Calculations on PtAg5 (P2/m) with MS1 yield a volume of 17 Å³/atom.
Calculations on SrPbHf2S4O2 (#44) with PBEsol yield a volume of 20 Å³/atom.
Calculations on CaAgAs (F-43m) with HSE06 yield a volume of 23 Å³/atom. Measurements on CaAgAs (P-62m) find a volume of 21.32 Å³/atom (diffraction).
Calculations on InAl4P5 (I-4) with PBEsol+D3 yield a volume of 21 Å³/atom.